Calculated properties

Calculations on the (10-10) surface of ThNiAl (P-62m) (18.0 Å film) with HSE06 (remark: doubtful: it includes the strain energy of another functional's geometry) yield a surface energy of 1.59 J/m2.

Calculations on USbTe (P4/nmm) with LDA yield a density of states within about 0.4 eV of the Fermi level of 2.324 states/eV per atom, a spin polarisation near the Fermi level of 85.62 % and a largest spin moment on one atom of 2.262 μB. When USbTe (P4/nmm) is measured, the ordered moment is 1.93 μB (tetragonal P4/nmm, single crystal, for U, magnetization).

With PBEsol, we obtain for the point defect Mn_Fe in L12 Fe3Pt (Pm-3m, cubic) (1 out of 24) a lattice constant a of 3.676 Å, a mean distance from the doped site to its 12 nearest neighbours of 2.626 Å and a change in volume per atom of 0.261 %.

With BEEF-vdW, we obtain for SrAg5In (I-4m2, tetragonal) (remark: doubtful: it includes the strain energy of another functional's geometry) a formation energy of -0.17 eV/atom.

With r2SCAN+rVV10, we obtain for Ti4Nb4Zn (100) (I4/mmm, tetragonal) (4.7 Å thin film) a work function of 3.68 eV.

Calculations on Nb2Ru (I4/mmm) with MACE-MPA-0 (machine-learned potential) yield a lowest optical phonon at the zone centre (negative if imaginary) of 144.9 cm⁻¹.

Calculations on the point defect S_Te in Pd3Te4 (Fd-3m, cubic) (with 12.5% sulfur) with r2SCAN yield a density of states within about 0.4 eV of the Fermi level of 0.541 states/eV per atom.

With r2SCAN+rVV10, we obtain for the neutral point defect V_Sr in SrCo2Zn3 (P6/mmm, hexagonal) (36-atom cell, μ_i = μ_i(pure element)) a formation energy of 1.29 eV.

Calculations on RuRh2Pt (100) (I4/mmm, tetragonal) (9.5 Å thin film) with optB86b-vdW yield a density of states within about 0.2 eV of the Fermi level of 1.382 states/eV per atom.

With HSE12, we obtain for RbCaCl3 (P4/mbm) a computed band gap of 6.94 eV.

With MS-PBEl, we obtain for a nanosheet of ordered W0.5Mo0.5S2 (Pc, monoclinic) (2-layer) an electron effective mass of 0.38 m_e.

Calculations on Ti2InN (R3m, rhombohedral) with r2SCAN yield a lattice constant a of 3.059 Å and a lattice constant c of 21.19 Å.

Calculations on a neutral Ta-on-V antisite (site 2 of 2) in Ta2WV3C6 (C2/m) (24-atom cell, from the pure elements) with BLYP (remark: doubtful: it includes the strain energy of another functional's geometry) yield a formation energy of 0.23 eV.

With HSE06, we obtain for Nb4RuRhAl6 (P-3m1) a computed band gap of 0.00 eV.

With r2SCAN, we obtain for the point defect Sr_K in KSnF3 (P21/m, monoclinic) (1 out of 6) a substitution energy of -0.99 eV.

With LDA, we obtain for a nanosheet of tetragonal SnO (3-layer) a cleavage energy of 0.50 J/m2.

Calculations on the neutral point defect V_Pd (site 5 of 5) in Pd12AuIn3 (P4/mmm, tetragonal) (32 atoms/cell) with BEEF-vdW yield a density of states within about 0.4 eV of the Fermi level of 0.761 states/eV per atom.

With HSE06, we obtain for the point defect I_S (site 1 of 6) in ordered Cd0.125Zn0.875S0.75Se0.25 (Cm, monoclinic) (1 out of 12) a computed gap between filled and empty levels of 0.000 eV.

With HSE03, we obtain for PtAgCuAl9 (P4mm, tetragonal) a density of states within about 0.4 eV of the Fermi level of 0.268 states/eV per atom.

Calculations on Hf4FeSi (101) (P4/mcc, tetragonal) (8.2 Å thin film) with r2SCAN yield a density of states within about 0.2 eV of the Fermi level of 0.959 states/eV per atom.

Calculations on Ga2AlBAs4 (010) (Cm, monoclinic) (3.8 Å thin film) with PBEsol yield an electron affinity of 3.91 eV.

Calculations on the point defect Cd_Sb in a sheet of Cu2Sb2S5 (1 out of 8) with PBEsol yield a density of states within about 0.4 eV of the Fermi level of 0.545 states/eV per atom.

With r2SCAN, we obtain for LaNi4Ga6 (P-6m2) a volume of 15.0 Å³/atom.

Calculations on a sheet of SnS2 (R-3m) (3 layers) with rVV10 yield a computed smallest direct gap of 1.496 eV. Experiment gives bulk SnS2 (CdI2 type, P-3m1) a smallest direct gap of 2.88 eV (single crystal, forbidden direct transitions, optical absorption).

Calculations on a (100) surface slab of Mg2Ir3Zn6 (≈9-Å-thick layer with the outermost Mg substituted by Cd, indices in the ordered crystal's lattice basis) with LDA yield a computed band gap of 0.00 eV.

Calculations on the neutral point defect V_C in Nb2MoCN2 (P3m1, trigonal) (24-atom cell, μ_i = μ_i(pure element)) with TM (remark: doubtful: it includes the strain energy of another functional's geometry) yield a formation energy of 2.96 eV.

With r2SCAN+D3(BJ), we obtain for the point defect Nb_Hf (next to 6 Te) in Hf2ZrSeTe5 (P3m1, trigonal) (1 out of 8) a density of states within about 0.4 eV of the Fermi level of 0.259 states/eV per atom.

Calculations on Ti2Rh5Si (Pbam, orthorhombic) with MS-PBEl (remark: doubtful: it includes the strain energy of another functional's geometry) yield a formation energy of -0.94 eV/atom.

Calculations on the point defect Hg_Cd in Cd2MnSbO6 (C2/m, monoclinic) (1 out of 8) with M08-SO (remark: not the ground state) yield a computed widest gap near the Fermi level of 5.823 eV, a computed gap between filled and empty levels of 5.823 eV, a net spin moment of the cell of 16 μB and a largest spin moment on one atom of 3.962 μB.

With HISS, we obtain for Fe8Al2Si (100) (C2/m, monoclinic) (15.0 Å thin film) a magnetic moment of 1.96 μB/atom.

With r2SCAN, we obtain for WInO4 (010) (Cmmm, orthorhombic) (7.0 Å thin film) a density of states within about 0.2 eV of the Fermi level of 0.648 states/eV per atom.

Calculations on Co2AgCu4 (R3m, rhombohedral) with PET-OMat-S (machine-learned potential) yield a formation energy of 0.17 eV/atom.